crystal	space group	case	method	remark	result	measured
NbV2W3	Cmmm, orthorhombic	-	GGA-PBEsol	-	calculated band gap 0.00 eV	-
NdOF	R-3m, rhombohedral	cell parameters taken from GdOF	LDA	-	largest spin moment on one atom 2.972 μB	-
CsGeClI2	P4/mmm, tetragonal	-	rev-vdW-DF2	-	hole mass (harmonic mean over directions) 0.051 m_e; shear modulus (Hill average) 12.98 GPa; Young's modulus (Hill average) 32.69 GPa; elastic constant C11 48.66 GPa; elastic constant C12 5.76 GPa	-
Ti2Si2MoC5	R3m, rhombohedral	-	GGA-PBE	-	formation energy -0.02 eV per atom	-
HfRhGe	P-62m, hexagonal	+2% strain along [0001], no Poisson relaxation	r²SCAN	-	density of states within about 0.2 eV of the Fermi level 0.537 states/eV per atom; uniaxial stress, positive in tension 5.161 GPa	-
Ta2VNb3C6	C2/m, monoclinic	+2.25% biaxial strain parallel to (100)	r²SCAN	-	lattice constant a 13.58 Å; lattice constant b 3.206 Å; lattice constant c 6.404 Å; density 9.354 g/cm³; mean distance to the nearest neighbour 2.174 Å; shortest distance from V to its first shell of neighbours 2.172 Å	-
Mo4S3Te5	Cm	-	HSE03	-	calculated band gap 0.82 eV	-
HfGeSiO6	P2, monoclinic	-	MACE-MPA-0 (machine-learned potential)	-	lowest optical phonon at the zone centre (negative if imaginary) -73.78 cm⁻¹	-
ScSb3Se2Te4	-	two-dimensional structure	GGA-PBE	-	lattice constant a 4.162 Å; lattice constant b 7.353 Å; mean distance to the nearest neighbour 2.843 Å; height between the outermost atoms 7.089 Å; shortest distance from Te to its first shell of neighbours 2.857 Å; longest distance from Te to its first shell of neighbours 3.138 Å	-
LiI	P63/mmc, hexagonal	-	GGA-PBE	-	lowest optical phonon at the zone centre (negative if imaginary) 53.76 cm⁻¹; mean electronic relative permittivity 4.171; long-wavelength refractive index (mean over directions) 2.042; birefringence (extraordinary less ordinary index) -0.005	LiI (Fm-3m): electronic permittivity = 3.8 (tabulated); LiI (NaCl type, Fm-3m): refractive index = 1.96 (single crystal, at 470 nm)
Cr21Ga2C6	Fm-3m	-	GGA-PBE	-	largest spin moment on one atom 0.810 μB	-
Y2Al3BN6	Cm, monoclinic	-	LDA	doubtful: it includes the strain energy of another functional's geometry	formation energy -1.47 eV per atom	-
HfNbTi2O8	Cmm2, orthorhombic	under +1.5% shear between [100] and [001]	GGA-PBEsol	-	net magnetic moment 0.07 μB per atom	-
δ-HfN	-	-	LDA	-	volume 11.1 Å³ per atom	volume = 11.53 Å³/atom (diffraction)
ZrVP2Cl2	-	two-dimensional structure, cell parameters taken from ZrVAs2Cl2	revPBE	-	density of states within about 0.2 eV of the Fermi level 0.555 states/eV per atom; spin polarisation near the Fermi level 84.03 %; largest spin moment on one atom 0.865 μB	-
ZrGeSiO6	P2	-	GGA-PBE	-	formation energy -2.54 eV per atom	-
NbSi5C5Sn	Pm, monoclinic	-	GGA-PBEsol	-	calculated band gap 0.00 eV	-
ZrPtS4	C2/m, monoclinic	+0.75% biaxial strain parallel to (100)	PBE+D3(BJ)	-	longest distance from S to its first shell of neighbours 2.570 Å; strain normal to the (100) plane -0.579 %	-
ordered HgS0.5Se0.5	P-4m2, tetragonal	+1% strain along [001], no Poisson relaxation	HSE	-	calculated band gap 0.00 eV	-
Cd7S5Se2	R3m, rhombohedral	-3% biaxial strain parallel to (0001)	Stillinger-Weber (force field)	-	volume 24.5 Å³ per atom	-
ScGaN2	P3m1	-	HSE	-	calculated smallest direct gap 3.302 eV	-
ordered Mg0.6Cd0.4O	I4/mmm, tetragonal	+1.2% biaxial strain parallel to (100)	LAK	-	mean electron effective mass 0.27 electron masses	-
Ga2AlP2Sb	Imm2, orthorhombic	-	GGA-PBE	-	volume 23.7 Å³ per atom	-
Ba2ZrNbO6	P4/mmm, tetragonal	-	SevenNet-l3i5 (machine-learned potential)	without LO-TO splitting	highest zone-center phonon frequency 555 cm⁻¹	-
BaAl2SnO6	R32, rhombohedral	at 2.5 GPa	HSE06@PBE	-	calculated smallest direct gap 1.719 eV	-
TaMo3S8	P-6m2	+4.5% uniaxial strain along [0001]	r²SCAN	-	density of states within about 0.4 eV of the Fermi level 0.165 states/eV per atom	-
K3NaTe2O8	P-3m1, trigonal	-	r²SCAN	-	formation energy -1.51 eV per atom	-
CoCu5Sn6	P-3m1, trigonal	-2% strain applied along the [1-100] axis	PET-OMat-S (machine-learned potential)	-	volume 18.8 Å³ per atom	-
CuPt-ordered In2PAs	R3m	-	GGA-PBE	-	shear modulus (Hill average) 27.34 GPa; Young's modulus (Hill average) 70.04 GPa; elastic constant C11 94.85 GPa; elastic constant C12 35.96 GPa; elastic constant C13 28.81 GPa; elastic constant C33 103.1 GPa	-
TaW3Ag	Cm, monoclinic	-	LDA (VWN)	-	density of states within about 0.2 eV of the Fermi level 0.642 states/eV per atom	-
BaSrZr2O6	Amm2, orthorhombic	-3% biaxial strain parallel to (010)	GGA-PBE	-	volume 14.3 Å³ per atom	-
InAlAsSb	P3m1, trigonal	-	AM05	-	calculated band gap 0.00 eV	-